Simulation summary

| Formula | Symmetry | Case | measured | Theory | Remark | Result |
|---|---|---|---|---|---|---|
| Rb3AuC4N4 | R3c | - | - | HSE | doubtful: the cell isn't fully relaxed | atomic volume 23.4 A^3/atom |
| tetragonal La3Zn2Al | P4/mmm | - | - | r²SCAN | - | cell length a 3.730 angstrom; c-axis length 11.59 angstrom; ρ_calc 5.919 g/cm³; average nearest-neighbor distance ⟨dNN⟩ 3.258 angstrom |
| cubic RuNi3Al4 | Im-3m | - | - | HSE | - | bulk elastic modulus 187 GPa |
| monoclinic yttrium dicarbide | C2/m | - | - | r²SCAN+SOC | - | mean density of states in a window of roughly ±0.2 eV centred on EF 0.095 states/eV per atom |
| tetragonal Al2Y | I4/mmm | - | - | MACE-MPA-0 (machine-learned potential) | - | atomic volume 21.3 A^3/atom |
| monoclinic Al4GeO8 | C2/m | +1% [100] uniaxial strain | - | rigid-ion Morse (force field) | - | strain energy per atom 0.434 meV per atom; applied uniaxial stress (σ > 0 for tension) 1.423 GPa |
| tetragonal Rb2LiTcO4 | I-4 | - | - | GGA-PBEsol | without LO-TO splitting | highest phonon wavenumber at q = 0 (without LO–TO splitting) 801 1/cm |
| CsKPdCl4 | Pmmm | -1.5% biaxial strain in the (001) plane | - | r²SCAN | - | atomic volume 32.7 A^3/atom |
| Mn3V2O8 | P-1 | on the lattice of Zn3V2O8 | unstrained Mn3V2O8 (Cmce): ordered moment 4 μB (for Mn, 3.04 K, neutron powder diffraction) | HSE | - | largest on-site spin moment 4.292 Bohr magnetons |
| monoclinic Sr5AsP7 | Cm | - | - | r²SCAN | - | average high-frequency dielectric constant 7.997; orientationally averaged refractive index in the long-wavelength limit 2.828 |
| trigonal In5GaAs6 | P3m1 | - | - | r²SCAN | - | atomic volume 27.6 A^3/atom |
| 8H-silicon carbide | - | +1.5% [1-100] uniaxial strain | unstrained SiC (3C (zinc blende), F-43m): highest zone-centre phonon 797.5 cm⁻¹ (292 K, FTIR reflectance) | r²SCAN | without LO-TO splitting | highest phonon wavenumber at q = 0 (without LO–TO splitting) 959 1/cm |